Computed values

PBE run on NbTaSrLi2O7 [P4/mmm], 2 + 2 superlattice finished: density = 5.562 g/cm³, mean distance to the nearest neighbour = 2.047 Å, lattice constant a = 3.978 Å, lattice constant c = 18.39 Å, mean distance from Ta to its 6 nearest neighbours = 2.000 Å, mean distance from Nb to its 6 nearest neighbours = 1.997 Å
PBE run on Ga2SbAs [Pmn2_1], 2 + 2 superlattice finished: density = 5.191 g/cm³, mean distance to the nearest neighbour = 2.542 Å, lattice constant a = 4.241 Å, lattice constant b = 8.498 Å, lattice constant c = 5.966 Å, mean distance from Sb to its 4 nearest neighbours = 2.668 Å
PBE run on NbRbO3 [P4mm] finished: density = 4.428 g/cm³, mean distance to the nearest neighbour = 2.104 Å, lattice constant a = 3.847 Å, lattice constant c = 5.737 Å, mean distance from Rb to its 12 nearest neighbours = 3.261 Å
PBEsol run on Cu4Ag2PtNi [P4/mmm], 1 + 1 superlattice finished: density = 11.57 g/cm³, mean distance to the nearest neighbour = 2.552 Å, lattice constant a = 4.283 Å, lattice constant c = 5.663 Å, mean distance from Pt to its 14 nearest neighbours = 2.754 Å, mean distance from Ni to its 14 nearest neighbours = 2.720 Å
r2SCAN run on Ag2InGaSe4 [I-4], 3 + 3 superlattice finished: density = 5.616 g/cm³, mean distance to the nearest neighbour = 2.534 Å, lattice constant a = 6.078 Å, lattice constant c = 34.39 Å, mean distance from In to its 4 nearest neighbours = 2.604 Å, mean distance from Ga to its 4 nearest neighbours = 2.427 Å
r2SCAN run on Mg3CdSe2S2 [Pm], 2 + 2 superlattice finished: density = 3.380 g/cm³, mean distance to the nearest neighbour = 2.500 Å, lattice constant a = 7.179 Å, lattice constant b = 4.151 Å, lattice constant c = 13.43 Å, β of the conventional cell = 90.03 °
PBE run on Al2InPAs2 [Imm2] finished: density = 3.970 g/cm³, mean distance to the nearest neighbour = 2.446 Å, lattice constant a = 4.106 Å, lattice constant b = 12.27 Å, lattice constant c = 5.807 Å, mean distance from In to its 4 nearest neighbours = 2.620 Å
PBEsol run on InBAl2Sb2AsP [Pmm2], 1 + 1 superlattice finished: density = 4.641 g/cm³, mean distance to the nearest neighbour = 2.344 Å, lattice constant a = 4.013 Å, lattice constant b = 8.156 Å, lattice constant c = 5.783 Å, mean distance from P to its 4 nearest neighbours = 2.457 Å
r2SCAN run on MoWP2Sb2 [Cm] finished: density = 8.890 g/cm³, mean distance to the nearest neighbour = 2.486 Å, lattice constant a = 12.13 Å, lattice constant b = 3.240 Å, lattice constant c = 5.566 Å, β of the conventional cell = 91.35 °
PBEsol run on Mg3AsP [P3m1], 1 + 1 superlattice finished: density = 2.954 g/cm³, mean distance to the nearest neighbour = 2.622 Å, lattice constant a = 4.199 Å, lattice constant c = 6.583 Å, mean distance from As to its 7 nearest neighbours = 2.732 Å, mean distance from P to its 7 nearest neighbours = 2.693 Å
LDA run on Pt2SrBaAs2 [P-6m2], 4 + 4 superlattice finished: density = 8.911 g/cm³, mean distance to the nearest neighbour = 2.746 Å, lattice constant a = 4.241 Å, lattice constant c = 36.60 Å, mean distance from Sr to its 12 nearest neighbours = 3.285 Å, mean distance from Ba to its 12 nearest neighbours = 3.418 Å
PBE run on In2Ga2Sb3As [Cm], 1 + 1 superlattice finished: density = 5.329 g/cm³, mean distance to the nearest neighbour = 2.650 Å, lattice constant a = 16.57 Å, lattice constant b = 4.464 Å, lattice constant c = 7.697 Å, β of the conventional cell = 117.6 °
PBEsol run on CoNiGe4 [R-3m] finished: density = 7.637 g/cm³, mean distance to the nearest neighbour = 2.417 Å, lattice constant a = 3.972 Å, lattice constant c = 19.48 Å, mean distance from Ge to its 4 nearest neighbours = 2.434 Å
PBE run on Mg2TeSe [P4/mmm], 3 + 3 superlattice finished: density = 4.435 g/cm³, mean distance to the nearest neighbour = 2.761 Å, lattice constant a = 4.085 Å, lattice constant c = 17.18 Å, mean distance from Se to its 6 nearest neighbours = 2.827 Å, mean distance from Te to its 6 nearest neighbours = 2.934 Å
r2SCAN run on Sn2Cd2SSe2Te [Pmm2], 4 + 4 superlattice finished: density = 6.299 g/cm³, mean distance to the nearest neighbour = 2.879 Å, lattice constant a = 4.145 Å, lattice constant b = 5.970 Å, lattice constant c = 16.62 Å, mean distance from Sn to its 6 nearest neighbours = 2.999 Å
PBEsol run on Ta2AgLiO6 [R32], 1 + 1 superlattice finished: density = 8.358 g/cm³, mean distance to the nearest neighbour = 2.026 Å, lattice constant a = 5.348 Å, lattice constant c = 13.78 Å, mean distance from Ag to its 3 nearest neighbours = 2.279 Å, mean distance from Li to its 3 nearest neighbours = 2.083 Å
PBEsol run on Cr4CN3 [Cmmm] (remark: not the ground state) finished: density = 6.554 g/cm³, mean distance to the nearest neighbour = 2.004 Å, lattice constant a = 5.734 Å, lattice constant b = 8.093 Å, lattice constant c = 2.861 Å, mean distance from Cr to its 6 nearest neighbours = 2.025 Å
rev-vdW-DF2 run on PdBrCl [P3m1], 3 + 3 superlattice finished: density = 5.459 g/cm³, mean distance to the nearest neighbour = 2.579 Å, lattice constant a = 3.760 Å, lattice constant c = 16.53 Å, mean distance from Br to its 3 nearest neighbours = 2.644 Å, mean distance from Cl to its 3 nearest neighbours = 2.530 Å
PBE run on GaAlN2 [P-3m1], 2 + 2 superlattice finished: density = 4.761 g/cm³, mean distance to the nearest neighbour = 1.914 Å, lattice constant a = 3.315 Å, lattice constant c = 9.144 Å, mean distance from Al to its 5 nearest neighbours = 2.015 Å, mean distance from Ga to its 5 nearest neighbours = 2.110 Å
PBE run on TaP2 [C2/m] finished: density = 8.361 g/cm³, mean distance to the nearest neighbour = 2.467 Å, lattice constant a = 8.905 Å, lattice constant b = 3.292 Å, lattice constant c = 7.547 Å, β of the conventional cell = 119.3 °; vs measured: density 8.521 g/cm³ (X-ray), a = 8.869, b = 3.269, c = 7.499 Å (single crystal, single-crystal X-ray diffraction, on the paper's own axes)
PBEsol run on Na2MgGeO4 [C2/m] finished: density = 4.154 g/cm³, mean distance to the nearest neighbour = 2.046 Å, lattice constant a = 10.84 Å, lattice constant b = 2.991 Å, lattice constant c = 5.184 Å, β of the conventional cell = 100.1 °
PBEsol run on V2TiHfC2N2 [P4/mmm], 1 + 1 superlattice finished: density = 8.050 g/cm³, mean distance to the nearest neighbour = 2.058 Å, lattice constant a = 3.054 Å, lattice constant c = 8.413 Å, mean distance from Ti to its 6 nearest neighbours = 2.119 Å, mean distance from Hf to its 6 nearest neighbours = 2.162 Å
PBE run on Al2SbAs [Pmn2_1], 2 + 2 superlattice finished: density = 3.895 g/cm³, mean distance to the nearest neighbour = 2.533 Å, lattice constant a = 4.232 Å, lattice constant b = 8.479 Å, lattice constant c = 5.956 Å, mean distance from Sb to its 4 nearest neighbours = 2.673 Å
r2SCAN run on SnSb [P6/mmm], 1 + 1 superlattice finished: density = 7.071 g/cm³, mean distance to the nearest neighbour = 3.082 Å, lattice constant a = 3.252 Å, lattice constant c = 6.164 Å, mean distance from Sn to its 8 nearest neighbours = 3.210 Å, mean distance from Sb to its 8 nearest neighbours = 3.210 Å; vs measured: SnSb (phase not stated): density 6.94 g/cm³
PBEsol run on ZrHfPb2O6 [P4mm], 2 + 2 superlattice finished: density = 9.115 g/cm³, mean distance to the nearest neighbour = 2.134 Å, lattice constant a = 4.107 Å, lattice constant c = 16.85 Å, mean distance from Hf to its 6 nearest neighbours = 2.077 Å, mean distance from Zr to its 6 nearest neighbours = 2.092 Å
PBE run on PdRu [R-3m], 2 + 2 superlattice finished: density = 11.86 g/cm³, mean distance to the nearest neighbour = 2.656 Å, lattice constant a = 2.732 Å, lattice constant c = 26.96 Å, mean distance from Pd to its 12 nearest neighbours = 2.770 Å, mean distance from Ru to its 12 nearest neighbours = 2.708 Å
PBEsol run on ZrAlFe4 [Pmma], 2 + 2 superlattice finished: density = 7.354 g/cm³, mean distance to the nearest neighbour = 2.463 Å, lattice constant a = 4.821 Å, lattice constant b = 4.733 Å, lattice constant c = 6.760 Å, mean distance from Zr to its 16 nearest neighbours = 2.858 Å
PBEsol run on NiB [Pnma] finished: density = 7.337 g/cm³, mean distance to the nearest neighbour = 1.946 Å, lattice constant a = 5.424 Å, lattice constant b = 2.959 Å, lattice constant c = 3.921 Å, mean distance from Ni to its 7 nearest neighbours = 2.135 Å; vs measured: NiB (CrB type, Cmcm): density 7.13 g/cm³
LDA run on InAlP2 [Pmc21] finished: density = 3.791 g/cm³, mean distance to the nearest neighbour = 2.394 Å, lattice constant a = 3.970 Å, lattice constant b = 6.878 Å, lattice constant c = 6.537 Å, mean distance from In to its 4 nearest neighbours = 2.517 Å
PBE run on CuAlO2 [P3m1] finished: density = 4.441 g/cm³, mean distance to the nearest neighbour = 1.837 Å, lattice constant a = 3.077 Å, lattice constant c = 5.587 Å, mean distance from Al to its 4 nearest neighbours = 1.828 Å; vs measured: CuAlO2 (delafossite, R-3m): density 5.06 g/cm³
PBE run on BiNa2SbS3Se [Pmm2], 2 + 2 superlattice finished: density = 4.737 g/cm³, mean distance to the nearest neighbour = 2.792 Å, lattice constant a = 5.687 Å, lattice constant b = 5.752 Å, lattice constant c = 11.83 Å, mean distance from Bi to its 6 nearest neighbours = 2.858 Å
PBE run on AlNaS2 [P3m1] finished: density = 1.986 g/cm³, mean distance to the nearest neighbour = 2.313 Å, lattice constant a = 3.889 Å, lattice constant c = 7.284 Å, mean distance from Na to its 3 nearest neighbours = 2.592 Å